DFT (r2SCAN) gives Ca2PbTe3 (calcium lead telluride) [Immm] a Γ-point frequency of the computational cell's topmost phonon branch of 188.9 cm⁻¹.
DFT (PBEsol) gives Ga3PAs2 [I-4m2] (remark: without LO-TO splitting) an ω_max(Γ) of 348 cm⁻¹.
DFT (PBEsol) gives Ba2ScAuO6 [Fm-3m] a bulk modulus K of 152 GPa.
DFT (PBEsol) predicts that Si2Al [P4/mmm] has an average volume per atom of 15.4 A^3/atom.
DFT-LDA predicts that HfZrO (hafnium zirconium oxide) [P3m1] (applied [0001]–[1-100] shear of +1.2%) has a density of states N(E) averaged over approximately EF ± 0.2 eV of 0.296 states/eV per atom, an average electron speed at the Fermi level of 5.012 10⁵ m/s, an E_strain of 0.684 meV atom⁻¹ and a shear stress of 1.223 GPa.
hybrid DFT (HSE06) predicts that intermetallic TaVIr6Al4 [I4/mmm] has a density of states N(E) averaged over approximately EF ± 0.4 eV of 0.252 states/eV per atom, a Γ-point frequency of the computational cell's topmost phonon branch of 406.5 cm⁻¹ and an energy relative to the composition-weighted average of TaIr3Al2 and VIr3Al2 in their P4/mmm forms of -16.34 meV atom⁻¹.
PET-OMAD-S (machine-learned potential) predicts that Al6NP4As [P3m1] has a second-order elastic constant C44 of 36.05 GPa, a ν (Hill average) of 0.323, an estimated Vickers hardness (empirical correlation) of 5.309 GPa, a longitudinal sound speed in the polycrystalline material of 7.027 km s⁻¹, a S-wave velocity of the polycrystalline material of 3.595 km s⁻¹ and a ΘD (elastic) of 448.8 K.
rVV10 gives intermetallic Fe2Co3Ni [C2/m] a density of states N(E) averaged over approximately EF ± 0.2 eV of 0.932 states/eV per atom, a degree of spin polarisation around EF of -55.23 % and a maximum spin magnetic moment on a single atom of 2.532 μ_B.
rVV10 predicts that Zr3S5Te [P3m1] (+1.5% uniaxial strain along [11-20]) (remark: without LO-TO splitting) has an ω_max(Γ) of 318 cm⁻¹.
r2SCAN+SOC gives ordered In0.2Ga0.2Al0.6Sb [Imm2] a calculated lowest direct band-gap energy E_dir of 0.762 eV.
DFT (PBEsol) gives Cd2Zn3Te5 [I-4m2] (remark: doubtful) a mean electronic dielectric constant ε∞ of 9.114 and a long-wavelength index of refraction (isotropic average) of 3.019.
DFT (r2SCAN) gives intermetallic IrCu2 [C2/m] an E_f of 0.17 eV per atom.
hybrid DFT (HSE06) gives BaSrMgAs2 (barium strontium magnesium arsenide) [Cmc21] (1.5 GPa) a calculated bandgap of 1.47 eV.
vdW-DF-C09 predicts that intermetallic Sc3NiAl4 [Im-3m] (remark: doubtful: it includes the strain energy of another functional's geometry) has an E_f of -0.35 eV per atom.
Experiment gives ThO2 (Fm-3m) at ambient pressure a highest zone-centre phonon of 465.7 cm⁻¹ (Raman). DFT (r2SCAN) predicts that thorium dioxide [Fm-3m] (6 GPa) (remark: without LO-TO splitting) has an ω_max(Γ) of 470 cm⁻¹.
DFT-LDA gives thallium hexafluoroantimonate [R-3m] a calculated bandgap of 3.82 eV.
DFT (r2SCAN) predicts that yttrium dialuminide [P63/mmc] has an average volume per atom of 20.2 A^3/atom.
DFT (r2SCAN) predicts that La2P [I41/amd] has a resistivity ρ at 300 K of 65.4 uOhm cm.
DFT (r2SCAN) predicts that Zn4Hg2S5Se [R3m] has a conduction-band effective mass of 0.13 m₀.
DFT-LDA predicts that intermetallic RuCu7 [P4/mmm] has an E_f of 0.16 eV per atom.
DFT (PBEsol) predicts that FeCo2NiN [P4/mmm] has an E_f of -0.06 eV per atom.
hybrid DFT (HSE06) gives Mo4Si2CN [P-3m1] (in the unit cell of Ti4Si2CN) a density of states N(E) averaged over approximately EF ± 0.2 eV of 0.719 states/eV per atom.
hybrid DFT (HSE06) predicts that ordered Cs0.25K0.25Rb0.5LiTe [I4mm] (+0.75% isotropic strain within the (001) plane) has a calculated lowest direct band-gap energy E_dir of 3.116 eV.
DFT (r2SCAN) predicts that CsSbBr6 [R-3] has an average volume per atom of 36.1 A^3/atom.
DFT (PBEsol) predicts that intermetallic ScLa [P-6m2] has a resistivity–mean free path product in the basal plane of 13.38 10⁻¹⁶ Ω m² and a bulk resistivity × MFP, c direction of 8.722 10⁻¹⁶ Ω m².
DFT (PBEsol) gives ScB3N4 [P-43m] a volumetric mass density of 3.578 g/cc, a nearest-neighbor distance averaged over all atoms of 1.689 Å, a unit cell dimension a of 3.956 Å and a mean Sc-site bond distance (CN = 4) of 1.923 Å.
GFN1-xTB (tight binding) gives zinc-blende Si0.5Ge0.5 an average volume per atom of 23.1 A^3/atom.
DFT-LDA gives B3GaAs4 [P3m1] an average volume per atom of 15.3 A^3/atom.
HSE03 predicts that intermetallic Ti3RhZn2 [P4mm] has an average volume per atom of 15.3 A^3/atom.
DFT (PBEsol) gives Ca2AgAlTe4 (calcium silver aluminum telluride) [I-42m] a second-order elastic constant C11 of 36.52 GPa, a second-order elastic constant C12 of 32.70 GPa, a second-order elastic constant C13 of 32.31 GPa, a second-order elastic constant C33 of 51.42 GPa and a second-order elastic constant C44 of -4.11 GPa.
DFT (PBEsol) predicts that intermetallic Sc4IrAu [P4/mmm] has an E_f of -0.56 eV per atom.
WC predicts that intermetallic NbAuLi [Cmme] (3 GPa) has a density of states N(E) averaged over approximately EF ± 0.2 eV of 0.486 states/eV per atom.